Computed values

We ran r²SCAN on L21 MnCo2Ge (+0.8% uniaxial strain along [111]) (remark: without LO-TO splitting) and found that its highest-frequency Γ mode without LO–TO splitting is 283 cm-1. We ran GGA-PBEsol on SiSn in Pmma, #51 and found that its volume is 26.6 Å^3/atom. When Ti4RuPtSi4 in C2/m, #12 is calculated with DFT-LDA (remark: doubtful: it includes the strain energy of another functional's geometry), the E_mix (ref. Ti2RuSi2 and Ti2PtSi2, both Immm) is 3.567 meV atom⁻¹. When GdVO4 in I41/amd is calculated with PBE0, the volume is 13.7 Å^3/atom. When it is measured, the volume is 13.63 Å³/atom (diffraction). We ran r²SCAN+D3(BJ) on Au2SiSe3 in Cmc21 and found that its hole effective mass m_h* harmonically averaged over directions is 0.670 m0. We ran r²SCAN on MgZn2In2Se6 in P1, #1 (+2% biaxial strain in the (100) plane) and found that its volume is 27.2 Å^3/atom. We ran DD-RSH-CAM+SOC on RbZn2BO3Cl2 in R32, #155 (at 6 GPa) and found that its calculated bandgap is 7.87 eV. In experiments on RbZn2BO3Cl2 (R32) at ambient pressure, the optical gap is 6.26 eV (UV absorption). When LaRuC2 in Amm2, #38 is calculated with GGA-PBEsol, the K_0 is 161 GPa. When LaPdZnGe2 in I-4m2, #119 (+2% biaxial strain in the (110) plane) is calculated with HSE, the calculated bandgap is 0.00 eV. When Ni2Si in P-62m is calculated with r²SCAN, the density of states N(E) averaged over approximately E_F ± 0.2 eV is 0.312 states/eV per atom. When SrLaZr2O6 in I-42m, #121 is calculated with MACE-MPA-0 (machine-learned potential), the volume is 14.3 Å^3/atom. When Rb2HfCl2I4 in C2/m is calculated with HSE, the lattice parameter along the a axis is 13.19 angstrom, the b is 8.270 angstrom, the c-axis lattice parameter is 6.841 angstrom, the volumetric mass density is 4.214 g/cm³, the nearest-neighbor distance averaged over all atoms is 2.867 angstrom and the lattice angle β of the conventional cell is 101.5 °.